Calculated properties

crystal, space group, case, theory, remark, result
Mg(BF4)2, C2/m, -, r2SCAN+rVV10, -, E_form -3.32 eV atom⁻¹
GdTiNbO6 (gadolinium titanium niobate), "Pna21, #33", -, r2SCAN meta-GGA, -, mean atomic volume 11.9 Å^3/atom
gallium tin tantalum sulfide (Ga4Sn3Ta3S20), "P1, #1", (15-1) slab, r2SCAN meta-GGA, perhaps lowered by a distortion, surface energy 0.13 J/m^2
CaMg15O16, Pmmm, -, HSE06 hybrid DFT, -, total magnetic moment per atom 0.00 μB per atom
platinum gallium germanide (Pt3GaGe5), "Pmn21, #31", (001) slab, r2SCAN meta-GGA, -, surface energy 1.05 J/m^2
Ta2MoO6, P2/m, -, r2SCAN+U, -, E_form -2.72 eV atom⁻¹
intermetallic NiCu2Be3, "P-3m1, #164", "(0001) slab, spin-paired calculation", r2SCAN meta-GGA, -, surface energy 2.29 J/m^2
Al2MgSi2C4, "P21/c, #14", -, "the study of doping limits (r2SCAN, against HSE06's band edges)", -, p-type dopability limit above the valence band edge 0.51 eV; n-type doping limit below the conduction band minimum 1.77 eV; lower of the n-type and p-type doping limits 0.51 eV
Gd4VO4Se4, C2/m, -, HSE06 hybrid DFT, -, calculated E_g^dir 1.88 eV; calculated SOC-corrected band gap 1.79 eV
Si2S3Cl2, "C2/m, #12", -, HSE06 hybrid DFT, -, calculated band gap 4.62 eV
Zn2CuCa2SrSi3, "Cmcm, #63", (001) slab, DFT-LDA, -, work function 2.03 eV
CdAgAsS3, "P4322, #95", ion: Mn2+, "a hybrid's calculation of manganese's light (HSE06 ΔSCF on r2SCAN+U's structure, scaled to measurement)", -, emission energy E_em of Mn²⁺ 1.46 eV